DFT results

At the r2SCAN+rVV10 level, TaRhAgCu (space group F-43m) shows a calculated band gap of 0.0 eV.
At the LDA level, Co2NiCdN (space group P4/mmm) (on the lattice of Co2NiZnN) shows a calculated band gap of 0.0 eV.
At the HSE06 level, Ga6AlAsSb6 (space group Imm2) (-1% uniaxial strain along [100]) shows a calculated band gap of 0.9 eV.
At the HSE06 level, ZrRu3Si2 (space group P6/mmm) shows a calculated band gap of 0.0 eV.
At the HSE06 level, orthorhombic In2Ba2O5 (+2% biaxial strain in (001), no Poisson relaxation) shows a calculated band gap of 2.1 eV. Measurements on In2Ba2O5 (Ima2) find an optical gap of 2.94 eV (at an unstated temperature, by diffuse reflectance spectroscopy, on a polycrystal).
According to PBEsol+DMFT, Al3RhRu2 (space group #123) has a calculated band gap of 0.0 eV.
At the LC-ωPBE level, AgLu2AsSe2 (space group I-4m2) shows a calculated band gap of 6.7 eV.
According to SG4, SnAu3Sb2 (space group #139) has a calculated band gap of 0.0 eV.
At the HSE06 level, ScSe (space group #187) shows a calculated band gap of 0.0 eV.
According to HSE12, Al2ScN3 (space group #156) (at 12 gigapascals) has a calculated band gap of 4.6 eV.
At the HSE12s level, Hf3N4 (space group #12) (-2.25% biaxial strain in (001), no Poisson relaxation) shows a calculated band gap of 1.8 eV. In experiments on unstrained Hf3N4 (I-43d), the band gap is 1.8 eV (at an unstated temperature, by x-ray absorption and emission).
At the HISS+SOC level, ZnTiMg (space group #129) shows a calculated band gap of 0.0 eV.
According to evGW0@r2SCAN, MgGa4As4Se (space group R3m) has a calculated band gap of 1.5 eV.
At the HSE06 level, Zn3MnTe4 (space group #111) (biaxial ε_∥ = +0.8%, (110) plane) shows a calculated band gap of 2.2 eV.
According to BEEF-vdW, Ga2Sc2InYN6 (space group #8) has a calculated band gap of 1.6 eV.
At the LDA level, TiCa6O8 (space group #225) shows a calculated band gap of 3.5 eV.